First-principles data

Within PBEsol+D3, triclinic sulfur [No. 2] (at 1 GPa) is found to have a hole conductivity effective mass (directional harmonic mean) of 2.332 mₑ.
Within GW (G₀W₀@PBEsol), Ca2B2SiO7 [P-421m] (+2% uniaxial strain along [100]) is found to have a calculated minimum direct band gap of 8.332 eV.
Ni2SnSb [P-6m2] (+0.75% biaxial strain in the (11-20) plane) was studied in LAK, where its calculated band-gap energy equals 0.00 eV.
Within PET-OMAD-S+D3(BJ) (machine-learned potential), SnGe3O8 [C2/m] (-2% uniaxial strain along [100]) is found to have a cell volume per atom of 9.9 A^3/atom.
Within DFT-PBEsol, orthorhombic PuCoC2 [No. 38] ((001)-plane biaxial strain: +0.75%) (remark: without LO-TO splitting) is found to have a highest Γ-point phonon frequency of 1215 1/cm.
Tl2LiMnH6 [P-3m1] (at 6 GPa) was studied in DFT-HSE06, where its largest on-site spin moment equals 1.673 Bohr magnetons.
orthorhombic ordered Ti0.75Hf0.25C [No. 65] was studied in GFN1-xTB (tight binding), where its cell volume per atom equals 10.3 A^3/atom.
tetragonal CaAg2Si2 [No. 139] was studied in DFT-r2SCAN, where its density of states within about 0.2 eV of the Fermi energy equals 0.268 states/eV per atom.
rhombohedral MnCo4Te6 [No. 148] was studied in DFT-r2SCAN (remark: not the ground state), where its density of states within about 0.4 eV of the Fermi energy equals 0.421 states/eV per atom, its spin polarization ratio near the Fermi energy equals 40.16 % and its largest on-site spin moment equals 4.020 Bohr magnetons.
Within PET-OMat-S (machine-learned potential), AgAl2S3I [Cm] is found to have a Hill-averaged shear modulus G_H of 17.30 GPa, a Young's modulus (Voigt–Reuss–Hill average) of 44.67 GPa, a VRH Poisson's ratio of 0.291, a polycrystalline longitudinal sound velocity of 4.018 km s⁻¹, a shear sound speed (polycrystalline) of 2.181 km s⁻¹ and a Debye characteristic temperature from elastic data of 247.4 K.
monoclinic SnH3BCl5NSi [No. 11] was studied in MACE-MPA-0+D3(BJ) (machine-learned potential) (remark: without LO-TO splitting), where its highest Γ-point phonon frequency equals 2032 1/cm.
tetragonal Sr2Pt4Si3 [No. 119] was studied in DFT-HSE06, where its density of states within about 0.2 eV of the Fermi energy equals 0.404 states/eV per atom.
Within DFT-HSE06, PtSe2 [P63/mmc] (remark: doubtful: it includes the strain energy of another functional's geometry) is found to have a relative energy E_rel (reference: P21/c structure) of 450.8 meV per atom.
Within DFT (LDA), CaAgBi [P4/nmm] is found to have a density of states within about 0.2 eV of the Fermi energy of 0.100 states/eV per atom.
A freestanding sheet of ordered Hf0.25Zr0.25Ti0.5Se2 (in-plane uniaxial ε = +1%, ⊥ shortest lattice translation) was studied in TASK, where its calculated band-gap energy equals 0.49 eV.
Within DFT-r2SCAN, hexagonal niobium monoxide [No. 187] is found to have a calculated band-gap energy of 0.00 eV. Measurements on NbO (Pm-3m) find a band gap of 0 eV (a metal, no gap).
Nb8Re [I4/mmm] (at 8 GPa) was studied in GAM, where its cell volume per atom equals 17.0 A^3/atom.
Ag7Al2 [P-3m1] was studied in MS0 (remark: doubtful: it includes the strain energy of another functional's geometry), where its formation energy from the elements equals -0.11 eV atom⁻¹.
Within evGW@r2SCAN, In5Ga3S8 [Pm] is found to have a calculated band-gap energy of 2.06 eV.
Within WC, trigonal RbCrVCl6 [No. 163] (+1.5% biaxial strain in (0001), no Poisson relaxation) is found to have a net magnetization of 0.67 μ_B/atom.
Within MACE-MPA-0 (machine-learned potential), ScTiPbN [P-6m2] is found to have a formation energy from the elements of -1.09 eV atom⁻¹.
Within SG4, tetragonal ordered Zn0.8Cd0.2S0.8Te0.2 [No. 87] is found to have a formation energy from the elements of -0.38 eV atom⁻¹.
Within r2SCANh, C6H6S6 [P21/c] (+1.6% uniaxial strain along [010]) is found to have a calculated band-gap energy of 3.39 eV.
Within PBEsol+DMFT, monoclinic TiTa2NiSi4 [No. 6] is found to have a maximum PM-phase persistent d-shell moment of 0.059 Bohr magnetons, an instantaneous d-shell moment (maximum over sites) of 1.616 Bohr magnetons and a quasiparticle mass renormalisation of 1.066.
Within DFT-r2SCAN, rhombohedral Fe5Co2Ni [No. 160] ((0001)-plane biaxial strain: +2.4%) is found to have a lattice parameter a of 4.110 Å, a cell length c of 19.48 Å, a crystal density of 7.969 g/cm3, an average distance from each atom to its closest neighbor of 2.412 Å, a min. Ni–1NN distance of 2.434 Å and a longest Ni bond length in the first coordination shell of 2.513 Å.
Within DFT-PBEsol, orthorhombic Ba2HgAsBi [No. 36] is found to have a cell volume per atom of 34.8 A^3/atom.
La2Pd4GaAl3 [P-4m2] (-3.6% uniaxial strain along [001]) was studied in PET-OMAD-S (machine-learned potential), where its strain energy per atom equals 0.955 meV per atom and its uniaxial normal stress (compression negative) equals -0.743 GPa.
ScW5 [C2/m] was studied in MACE-MPA-0 (machine-learned potential), where its cell volume per atom equals 16.7 A^3/atom.
hexagonal vanadium digermanide [No. 180] ((0001)-plane biaxial strain: -2%) was studied in DFT-PBEsol, where its cell volume per atom equals 13.8 A^3/atom.
Gd2S3-type yttria was studied in DFT-HSE06, where its lattice parameter a equals 5.951 Å, its cell length b equals 3.305 Å, its cell length c equals 12.93 Å, its crystal density equals 5.899 g/cm3, its average distance from each atom to its closest neighbor equals 2.257 Å and its min. O–1NN distance equals 2.213 Å. When Y2O3 (bcc, Ia-3) is measured, the density is 5.03 g/cm³.
tetragonal ordered Sn0.5Si6.5Pb [No. 111] ((001)-plane biaxial strain: +2.4%) was studied in SG4, where its strain energy per atom equals 9.802 meV per atom and its average in-plane normal stress (+ tensile, − compressive) equals 2.811 GPa.
tetragonal Hf5Mn4Co [No. 123] (cell parameters taken from Hf5Ru4Co) was studied in HSE12s, where its net magnetization equals 0.83 μ_B/atom.